Calculated properties

We ran DFT (r2SCAN) on C3 Hf2 Ta1 [P-3m1] and found that its elastic constant C33 is 549.7 GPa, its elastic constant C44 is 226.9 GPa, its Drude plasma energy (mean over directions) is 5.267 eV, its Drude plasma energy (in the basal plane) is 5.379 eV, its Drude plasma energy (along c) is 5.037 eV and its resistivity times mean free path, ρλ (mean over directions) is 14.02 10⁻¹⁶ Ω m². When Pt1 Ru1 Si2 Ti1 [I-4m2] is calculated with DFT (r2SCAN), the elastic constant C33 is 354.5 GPa, the elastic constant C44 is 43.04 GPa, the Drude plasma energy (mean over directions) is 4.402 eV, the Drude plasma energy (in the basal plane) is 3.838 eV, the Drude plasma energy (along c) is 5.354 eV and the resistivity times mean free path, ρλ (mean over directions) is 12.70 10⁻¹⁶ Ω m². When wurtzite BP [P63mc] (at 16 GPa) is calculated with DFT (LDA), the elastic constant C33 is 584.7 GPa, the elastic constant C44 is 145.2 GPa, the Poisson's ratio (Hill average) is 0.186, the longitudinal speed of sound in a polycrystal is 12.06 km/s, the transverse speed of sound in a polycrystal is 7.488 km/s and the elastic Debye temperature is 1122 K. Experiment gives BP (F-43m) at ambient pressure a Poisson's ratio of 0.19 and a Debye temperature of 950 K (calorimetric, T→0 limit from published cryogenic heat capacities). We ran DFT-PBEsol on MgGeN2 [P3m1] (-3% biaxial strain in the (0001) plane) and found that its elastic constant C33 is 328.3 GPa, its elastic constant C44 is 45.00 GPa, its energy relative to the unstrained cell is 23.49 meV/atom, its mean in-plane stress, positive in tension is -10.81 GPa, its Poisson's ratio (Hill average) is 0.310 and its longitudinal speed of sound in a polycrystal is 7.625 km/s. We ran DFT-PBEsol on HgH2 [P42/mnm] and found that its elastic constant C33 is 23.36 GPa, its elastic constant C44 is 7.13 GPa and its Poisson's ratio (Hill average) is 0.299. We ran DFT (LDA) on sodium yttrium sulfide (NaYS2) [R-3m] and found that its elastic constant C33 is 74.08 GPa, its elastic constant C44 is 30.56 GPa, its Poisson's ratio (Hill average) is 0.233, its longitudinal speed of sound in a polycrystal is 5.387 km/s, its transverse speed of sound in a polycrystal is 3.177 km/s and its elastic Debye temperature is 378.2 K. We ran DFT-PBEsol on C3 Ti1 Zr2 [I4/mmm] and found that its elastic constant C33 is 508.2 GPa, its elastic constant C44 is 153.9 GPa, its Poisson's ratio (Hill average) is 0.211, its longitudinal speed of sound in a polycrystal is 8.672 km/s, its transverse speed of sound in a polycrystal is 5.245 km/s and its elastic Debye temperature is 756.2 K. When HfWAlC [P-6m2] is calculated with DFT-PBEsol, the elastic constant C33 is 303.9 GPa, the elastic constant C44 is 135.6 GPa, the Poisson's ratio (Hill average) is 0.235, the longitudinal speed of sound in a polycrystal is 5.451 km/s, the transverse speed of sound in a polycrystal is 3.208 km/s and the elastic Debye temperature is 434.8 K. We ran DFT-PBE on wurtzite beryllium sulfide and found that its elastic constant C33 is 214.4 GPa, its elastic constant C44 is 55.29 GPa, its Poisson's ratio (Hill average) is 0.216, its longitudinal speed of sound in a polycrystal is 8.757 km/s, its transverse speed of sound in a polycrystal is 5.273 km/s and its elastic Debye temperature is 711.9 K. When vanadium nitride (VN) [P-6m2] (lattice parameters set to TaN values) is calculated with DFT-PBEsol, the elastic constant C33 is 432.3 GPa, the elastic constant C44 is 108.7 GPa, the Poisson's ratio (Hill average) is 0.042, the longitudinal speed of sound in a polycrystal is 7.307 km/s, the transverse speed of sound in a polycrystal is 5.054 km/s and the elastic Debye temperature is 744.5 K. When VN (Fm-3m) is measured, the Poisson's ratio is 0.256 (film, VRH average of measured elastic constants). When unstrained VN (B1, Fm-3m) is measured, the Debye temperature is 420 K (calorimetric, computed per mole of metal atoms, not per mole of all atoms, low-temperature specific heat). When A-lanthanum oxide (at a pressure of 2 GPa) is calculated with DFT-PBEsol, the elastic constant C33 is 138.5 GPa, the elastic constant C44 is 69.52 GPa, the Poisson's ratio (Hill average) is 0.340, the longitudinal speed of sound in a polycrystal is 5.324 km/s, the transverse speed of sound in a polycrystal is 2.624 km/s and the elastic Debye temperature is 350.0 K. As measured, La2O3 (P-3m1) at ambient pressure has a Debye temperature of 433 K. We ran DFT-PBEsol on rutile iridium oxide (at a pressure of 3 GPa) and found that its elastic constant C33 is 690.6 GPa, its elastic constant C44 is 110.1 GPa and its Poisson's ratio (Hill average) is 0.355. We ran DFT-PBEsol on Ge1 Si1 [P-6m2] and found that its elastic constant C33 is 189.8 GPa, its elastic constant C44 is 43.89 GPa, its Poisson's ratio (Hill average) is 0.220, its Vickers hardness (empirical estimate) is 8.496 GPa, its longitudinal speed of sound in a polycrystal is 6.303 km/s and its transverse speed of sound in a polycrystal is 3.778 km/s. We ran DFT-PBEsol on dimanganese boride (Mn2B) [I4/mcm] and found that its elastic constant C33 is 541.6 GPa, its elastic constant C44 is 234.7 GPa, its Poisson's ratio (Hill average) is 0.266, its longitudinal speed of sound in a polycrystal is 8.752 km/s, its transverse speed of sound in a polycrystal is 4.938 km/s and its elastic Debye temperature is 801.3 K. Measurements on Mn2B (phase not stated) find a Debye temperature of 320 K (calorimetric, low-temperature specific heat). We ran DFT-PBEsol on Hg1 Se1 Te2 Zn2 [I-4m2] and found that its elastic constant C33 is 67.22 GPa, its elastic constant C44 is 28.23 GPa, its Poisson's ratio (Hill average) is 0.323, its longitudinal speed of sound in a polycrystal is 3.462 km/s, its transverse speed of sound in a polycrystal is 1.772 km/s and its elastic Debye temperature is 194.5 K. When Al2 C2 Ti3 W1 [P3m1] is calculated with DFT (r2SCAN), the elastic constant C33 is 315.0 GPa, the elastic constant C44 is 136.6 GPa, the Poisson's ratio (Hill average) is 0.191, the longitudinal speed of sound in a polycrystal is 7.408 km/s, the transverse speed of sound in a polycrystal is 4.580 km/s and the elastic Debye temperature is 630.8 K. We ran DFT-PBEsol on wurtzite AlN [P63mc] (at 5 GPa) and found that its elastic constant C33 is 369.9 GPa, its elastic constant C44 is 113.0 GPa, its Poisson's ratio (Hill average) is 0.270, its longitudinal speed of sound in a polycrystal is 10.70 km/s, its transverse speed of sound in a polycrystal is 6.002 km/s and its elastic Debye temperature is 916.5 K. As measured, AlN (P63mc) at ambient pressure has a longitudinal speed of sound of 10.4 km/s, a transverse speed of sound of 6280 m/s (ceramic) and a Debye temperature of 1150 K (298 K). As measured, AlN (hexagonal, P63mc) at ambient pressure has a Poisson's ratio of 0.25 (ceramic). As measured, AlN (wurtzite, P63mc) at ambient pressure has a C33 of 389 GPa (298 K) and a C44 of 125 GPa (298 K). We ran DFT-PBEsol on N3 Ti1 V1 Zr1 [I4mm] and found that its elastic constant C33 is 514.9 GPa, its elastic constant C44 is 118.9 GPa, its Poisson's ratio (Hill average) is 0.263, its longitudinal speed of sound in a polycrystal is 8.739 km/s, its transverse speed of sound in a polycrystal is 4.955 km/s and its elastic Debye temperature is 760.4 K. We ran DFT-PBEsol on Ca3BN3 [P4/mmm] (-3.6% biaxial strain in the (001) plane) and found that its elastic constant C33 is 149.5 GPa, its elastic constant C44 is 10.25 GPa, its energy relative to the unstrained cell is 23.69 meV/atom, its mean in-plane stress, positive in tension is -7.825 GPa and its Poisson's ratio (Hill average) is 0.355. When β-cristobalite SiO2 [I-42d] (-3% biaxial strain in the (001) plane) is calculated with DFT-PBEsol, the elastic constant C33 is 94.98 GPa, the elastic constant C44 is 24.95 GPa, the energy relative to the unstrained cell is 3.624 meV/atom, the mean in-plane stress, positive in tension is -1.174 GPa, the Poisson's ratio (Hill average) is 0.088 and the longitudinal speed of sound in a polycrystal is 5.338 km/s. When unstrained SiO2 (amorphous, fused quartz) is measured, the longitudinal speed of sound is 5.96 km/s (isotropic glass). When unstrained SiO2 (amorphous, vitreous) is measured, the Poisson's ratio is 0.17 (298 K). When wurtzite zinc sulfide (uniaxial [0001] strain of +0.8%) is calculated with DFT-PBEsol, the elastic constant C33 is 150.1 GPa, the elastic constant C44 is 28.29 GPa, the energy relative to the unstrained cell is 0.315 meV/atom, the uniaxial stress, positive in tension is 0.995 GPa, the Poisson's ratio (Hill average) is 0.309 and the longitudinal speed of sound in a polycrystal is 5.416 km/s. Experiment gives unstrained ZnS (P63mc) a C33 of 140 GPa (single crystal, ultrasonic), a C44 of 28.6 GPa and a Poisson's ratio of 0.31 (single crystal). Experiment gives unstrained ZnS (sphalerite, F-43m) a longitudinal speed of sound of 5.31 km/s. We ran DFT-PBEsol on AlB2-type titanium diboride and found that its elastic constant C33 is 476.0 GPa, its elastic constant C44 is 276.6 GPa, its Poisson's ratio (Hill average) is 0.119, its longitudinal speed of sound in a polycrystal is 11.69 km/s, its transverse speed of sound in a polycrystal is 7.685 km/s and its elastic Debye temperature is 1234 K. In the lab, TiB2 (P6/mmm) shows a C33 of 440 GPa (single crystal), a C44 of 262.6 GPa (single crystal, 300 K), a Poisson's ratio of 0.11 (298 K), a longitudinal speed of sound of 11285 m/s (ceramic), a transverse speed of sound of 7.31 km/s (typical polycrystalline ceramic, density 4.48 g/cm3) and a Debye temperature of 807 K (calorimetric, low-temperature heat capacity). We ran DFT-PBEsol on Li2CuAs [P63/mmc] and found that its elastic constant C33 is 87.85 GPa, its elastic constant C44 is 27.05 GPa, its Poisson's ratio (Hill average) is 0.212, its longitudinal speed of sound in a polycrystal is 5.088 km/s, its transverse speed of sound in a polycrystal is 3.075 km/s and its elastic Debye temperature is 414.3 K. When Au1 Li1 Sn1 [P63/mmc] is calculated with DFT-PBEsol, the elastic constant C33 is 91.25 GPa, the elastic constant C44 is 9.07 GPa, the Poisson's ratio (Hill average) is 0.389, the longitudinal speed of sound in a polycrystal is 3.150 km/s, the transverse speed of sound in a polycrystal is 1.343 km/s and the elastic Debye temperature is 169.6 K. We ran DFT-PBEsol on C1 Hf2 N2 Nb1 [P-3m1] and found that its elastic constant C33 is 479.9 GPa, its elastic constant C44 is 222.9 GPa, its Drude plasma energy (mean over directions) is 6.429 eV, its Drude plasma energy (in the basal plane) is 6.745 eV, its Drude plasma energy (along c) is 5.746 eV and its resistivity times mean free path, ρλ (mean over directions) is 9.214 10⁻¹⁶ Ω m². When epsilon-zirconium dihydride is calculated with DFT-PBEsol, the elastic constant C33 is 155.6 GPa, the elastic constant C44 is 35.48 GPa, the Drude plasma energy (mean over directions) is 3.751 eV, the Drude plasma energy (in the basal plane) is 3.679 eV, the Drude plasma energy (along c) is 3.892 eV and the resistivity times mean free path, ρλ (mean over directions) is 19.06 10⁻¹⁶ Ω m². We ran DFT-PBEsol on Ga2BAs2Sb [I-4m2] and found that its elastic constant C33 is 128.3 GPa, its elastic constant C44 is 49.90 GPa, its Poisson's ratio (Hill average) is 0.264, its Vickers hardness (empirical estimate) is 6.391 GPa, its longitudinal speed of sound in a polycrystal is 4.889 km/s and its transverse speed of sound in a polycrystal is 2.767 km/s. When zinc silicon nitride (ZnSiN2) [R3m] ((0001) in-plane biaxial strain of -4.5%) is calculated with DFT-PBEsol, the elastic constant C33 is 468.9 GPa, the elastic constant C44 is 72.13 GPa, the energy relative to the unstrained cell is 59.91 meV/atom, the mean in-plane stress, positive in tension is -21.06 GPa, the Poisson's ratio (Hill average) is 0.318 and the longitudinal speed of sound in a polycrystal is 8.452 km/s. We ran DFT-PBEsol on RbLaS2 [R-3m] and found that its elastic constant C33 is 61.20 GPa, its elastic constant C44 is 22.07 GPa, its Poisson's ratio (Hill average) is 0.262, its longitudinal speed of sound in a polycrystal is 4.212 km/s, its transverse speed of sound in a polycrystal is 2.393 km/s and its elastic Debye temperature is 255.7 K. We ran DFT (r2SCAN) on LaMg2Ge2 [P-3m1] and found that its elastic constant C33 is 88.31 GPa, its elastic constant C44 is 33.26 GPa, its Drude plasma energy (mean over directions) is 4.214 eV, its Drude plasma energy (in the basal plane) is 4.251 eV, its Drude plasma energy (along c) is 4.138 eV and its resistivity times mean free path, ρλ (mean over directions) is 15.87 10⁻¹⁶ Ω m². When hexagonal diamond Si [P63/mmc] is calculated with DFT-PBEsol, the elastic constant C33 is 211.3 GPa, the elastic constant C44 is 47.29 GPa, the Poisson's ratio (Hill average) is 0.234, the Vickers hardness (empirical estimate) is 9.126 GPa, the longitudinal speed of sound in a polycrystal is 8.640 km/s and the transverse speed of sound in a polycrystal is 5.092 km/s. Experiment gives Si (Fd-3m) a Poisson's ratio of 0.23 (substrate, approximate), a Vickers hardness of 12 GPa and a transverse speed of sound of 5.34 km/s. Experiment gives Si (cubic, Fd-3m) a longitudinal speed of sound of 9 km/s. When WC-type niobium nitride [P-6m2] is calculated with DFT (LDA), the elastic constant C33 is 841.8 GPa, the elastic constant C44 is 243.6 GPa, the Poisson's ratio (Hill average) is 0.227, the longitudinal speed of sound in a polycrystal is 8.885 km/s, the transverse speed of sound in a polycrystal is 5.279 km/s and the elastic Debye temperature is 795.2 K. When NbN (hexagonal epsilon-NbN, P63/mmc) is measured, the Poisson's ratio is 0.272 (ceramic, 300 K, ultrasonic interferometry), the longitudinal speed of sound is 8.77 km/s (ceramic, 300 K, ultrasonic interferometry), the transverse speed of sound is 4.91 km/s (ceramic, 300 K, ultrasonic interferometry) and the Debye temperature is 738 K (ceramic, 300 K, from elastic constants, ultrasonic interferometry).